DFT results

Crystal; Symmetry; measured; Method; Remark; Mean atomic volume [Å^3/atom]
HoPt₃; Pm3̄m; volume = 16.71 Å³/atom (diffraction); r²SCAN; -; 17
BiErO₉W₂; Pnma; volume = 13.79 Å³/atom (293 K, diffraction); HSEsol; -; 13
RbOs2O6; Fd-3m; volume = 14.37 Å³/atom (300 K, diffraction); r²SCAN+D3; -; 14
Zr3Al; Pm-3m; volume = 21.18 Å³/atom (diffraction); optB86b-vdW; -; 21
sinoite (disilicon dinitride oxide); -; volume = 11.82 Å³/atom (diffraction); vdW-DF2; -; 12
B₆Na₃O₁₃V; P2₁2₁2₁; volume = 10.77 Å³/atom (273 K, diffraction); RPBE; it relaxed far from the starting structure; 12
RbCu2VS4; Ama2; volume = 22.71 Å³/atom (293 K, diffraction); r²SCAN0; -; 23
Cs₂P₂Se₆Sn; P2₁/c; volume = 32.97 Å³/atom (293 K, diffraction); optB86b-vdW; -; 33
alpha-arsenic telluride; C2/m; volume = 28.25 Å³/atom (diffraction); RPBE; it relaxed far from the starting structure; 43
rutile zinc fluoride; -; volume = 11.56 Å³/atom (diffraction); OFR2; -; 11
LiGaSe₂ (lithium gallium selenide); Pna2₁; volume = 22.98 Å³/atom (diffraction); HSE06+D3; -; 22
AgI₃O₉Pd; P1̄; volume = 15.61 Å³/atom (173 K, diffraction); GGA-PBEsol; it relaxed far from the starting structure; 16